Calculated properties

| Compound | Symmetry | System | experiment | Functional | Remark | Result |
|---|---|---|---|---|---|---|
| NiFe<sub>3</sub>SbAs<sub>7</sub> | Pm, no. 6 | - | - | PET-OMat-S (machine-learned potential) | - | bulk modulus B<sub>0</sub> 121 GPa |
| orthorhombic Bi2Se3 | Pnma | - | volume 28.11 Å³/atom (diffraction) | r2SCAN+D3(BJ) | - | average volume per atom 28.4 Å³ per atom |
| Sn3GeO8 | Immm | - | - | PBE | - | a-axis lattice constant 6.324 Å; b lattice parameter 6.715 Å; cell parameter along the c axis 6.732 Å |
| In<sub>4</sub>Se<sub>3</sub>S | Cm, no. 8 | free-standing 2D crystal, N = 2 layers | - | PBE+D3(BJ) | - | cleavage energy E<sub>cl</sub> 0.30 J/m^2 |
| L10 MnGa | P4/mmm | - | - | PBEsol | - | net magnetic moment μ 1.24 μB/atom |
| Ga4TeSe2S | P3m1 | neutral Ga vacancy (site 4 of 4), 32-atom cell | - | PBE+D3(BJ) | - | mean radial displacement of the defect's first coordination shell (positive outward) -0.219 Å; largest atomic shift in the host crystal 1.127 Å |
| BiSbI<sub>6</sub> | R3, no. 146 | free-standing 2D crystal, number of layers: 1 | - | PBEsol+D3 | - | ionization potential 6.32 eV |
| KMgBi | P4/nmm | (100) surface, 12.2 Å film | - | PBE | doubtful: it includes the strain energy of another functional's geometry | γ<sub>surf</sub> 0.38 J/m^2 |
| β-Co | - | - | saturation moment per atom 1.7 μB (close-packed cubic) | WC | - | net magnetic moment μ 1.61 μB/atom |
| GeSb2Te4 | R3m | sheet, 1 layer | - | LDA | doubtful | ionization potential 5.29 eV |
| Ti4Si3Ge | Fmmm | - | - | PBEsol | - | density of states within about 0.4 eV of the Fermi energy 0.606 states/eV per atom |
| InGaSeTe | R3m | sheet, 3 layers | - | r2SCAN | doubtful | electron band mass 0.15 m0 |